Computed values

LDA run on Au (Fm-3m, No. 225) finished: density of states within about 0.2 eV of the Fermi energy = 0.272 states/eV per atom, ⟨vF⟩ = 13.88 10⁵ m/s, VRH shear modulus G = 31.06 GPa, E_Hill = 88.39 GPa, elastic stiffness coefficient c11 = 208.4 GPa, elastic stiffness coefficient c12 = 182.6 GPa [observed: shear modulus 27 GPa, Young's modulus 74.5 GPa (polycrystal, cast), C11 191 GPa (cubic, single crystal, 298 K, adiabatic), C12 162.98 GPa (single crystal, 296.5 K)]